Computed values

Q: What does DFT (PBE) give for Bi2W3Zr3 (#155)?
A: The heat of formation is 0.28 eV/atom.

Q: What does PET-MAD-S 1.6 (machine-learned potential) give for IrRu3 (#25) (+0.75% biaxial strain in the (010) plane)?
A: The strain energy per atom is 2.594 meV atom⁻¹ and the mean in-plane stress σ_∥ (positive = tensile) is 3.969 GPa.

Q: What does rSCAN give for CrVO4-type PVO4 (Cmcm) (no spin)?
A: The DOS near E_F (about ±0.4 eV) is 0.735 states/eV per atom.

Task: estimate the DFT (PBEsol) result for CdHfIn2O6 (#187).
Answer: DOS near E_F (about ±0.2 eV) 0.109 states/eV per atom

Q: What does MACE-MPA-0+D3(BJ) (machine-learned potential) give for 2H-tin disulfide (#164) (+1% biaxial strain in the (0001) plane)?
A: The lowest zone-center optical phonon frequency (negative if imaginary) is 199.1 1/cm.

Task: estimate the MACE-MPA-0 (machine-learned potential) result for rutile germanium dioxide (#136) (+2% uniaxial strain along [100]).
Answer: strain energy per atom 2.232 meV atom⁻¹ and σ (uniaxial, tension positive) 3.636 GPa

Task: estimate the DFT-LDA result for HfTi2 (#12).
Answer: DOS near E_F (about ±0.2 eV) 1.157 states/eV per atom

Task: estimate the DFT (r2SCAN) result for ZrTiSi2 (P-6m2).
Answer: DOS near E_F (about ±0.2 eV) 0.213 states/eV per atom

Task: estimate the DFT (r2SCAN) result for rock-salt NaCl (Fm-3m) (at 2 GPa).
Answer: melting point 1433 K
Experiment gives NaCl (NaCl type, Fm-3m) at ambient pressure a melting point of 1074 K.

Task: estimate the DFT-LDA result for C2SiZr (#156).
Answer: orientationally averaged effective hole mass (harmonic average) 0.545 m₀

Q: What does SevenNet-0 (machine-learned potential) give for InLi3O2 (#67) (remark: doubtful: it relaxed to a cell whose proportions differ from the given one's by over 8%)?
A: The heat of formation is -1.31 eV/atom.

Q: What does PET-OMAD-S+D3(BJ) (machine-learned potential) give for Sb2SeTe2 (#12) (+1.5% biaxial strain in the (001) plane)?
A: The V/N is 28.1 Å^3/atom.
Experiment gives unstrained Sb2SeTe2 (R-3m) a volume of 30.32 Å³/atom (302 K, diffraction).

Q: What does WC give for wurtzite GaP (P63mc) (remark: doubtful: it includes the strain energy of another functional's geometry)?
A: The E − E_ZB is 8.38 meV atom⁻¹.

Q: What does HSE06@PBE give for a sheet of WMoO4?
A: The calculated minimum vertical band gap is 2.565 eV.

Task: estimate the vdW-DF-cx result for boron nitride (BN) (#42) (-1% uniaxial strain along [010]).
Answer: calculated bandgap energy 2.98 eV
Experiment gives unstrained BN (hexagonal, P63/mmc) a band gap of 5.96 eV (indirect).

Q: What does vdW-DF-C09 give for GaGe2SbTe5 (#156) (+2% biaxial strain in the (0001) plane) (remark: doubtful)?
A: The DOS near E_F (about ±0.2 eV) is 0.225 states/eV per atom.